YRe₂SiC in Cmcm was studied in r2SCAN, where its volumetric mass density equals 10.75 g/cm^3, its energy above the lowest-energy combination of other phases equals -29 meV per atom, its crystal binding energy relative to isolated atoms equals 6.84 eV per atom and its density of states at the Fermi level equals 0.43 per eV per atom.
Within r2SCAN+rVV10, Ca2PdH5 in I4mm is found to have a spin polarization of the current (negative for minority spin) of 0.0 %, a vF (rms) of 6.82 10⁵ m/s, a minimum directional plasma frequency of 0.48 eV, a resistivity × mean free path (ρλ) of 36.9 10⁻¹⁶ Ω m², a resistivity–mean free path product along the most favorable axis of 24.9 10⁻¹⁶ Ω m² and a (ρλ)_max (worst axis) of 995.0 10⁻¹⁶ Ω m².
Within r2SCAN, LiTiSiAs in P4/nmm is found to have an enthalpy of formation of -0.70 eV per atom.
ZnPdCl5 in I-4 was studied in PBE, where its volume per atom equals 22.9 Å3/atom.
BaIn2Ga2 in I4/mmm was studied in r2SCAN, where its enthalpy of formation equals -0.47 eV per atom.
Within r2SCAN, AgPbMgF5 in P21/c is found to have a volumetric mass density of 6.77 g/cm^3 and a crystal binding energy relative to isolated atoms of 4.16 eV per atom.
Within r2SCAN, KCu₄As₂ in R-3m is found to have a volume per atom of 17.8 Å3/atom.
Within r2SCAN+rVV10, PbI₂ in R3m is found to have a volume per atom of 41.6 Å3/atom. As measured, PbI2 (R-3m) has a volume of 41.84 Å³/atom (diffraction).
NbMnGe in Pnma was studied in r2SCAN, where its vF (rms) equals 2.77 10⁵ m/s and its squared plasma energy (ħω_p)² of the majority spin channel less that of the minority channel equals -0.8 eV².
ordered Zr₀.₅Ti₀.₅O₂ in P2/c was studied in r2SCAN, where its static relative permittivity equals 28.5. When Zr0.5Ti0.5O2 (Pbcn) is measured, the static permittivity is 39 (ceramic).
Sr₂SiS₄ in P2₁ was studied in DD-r2SCANH with spin-orbit coupling, where its calculated E_gap equals 4.94 eV. As measured, Sr2SiS4 (P21/m) has an optical gap of 4.35 eV (roughly, the onset of absorption, at an unstated temperature, by diffuse reflectance, on a powder).
NaY(CN₂)₂ in R-3m was studied in r2SCAN, where its volume per atom equals 14.3 Å3/atom.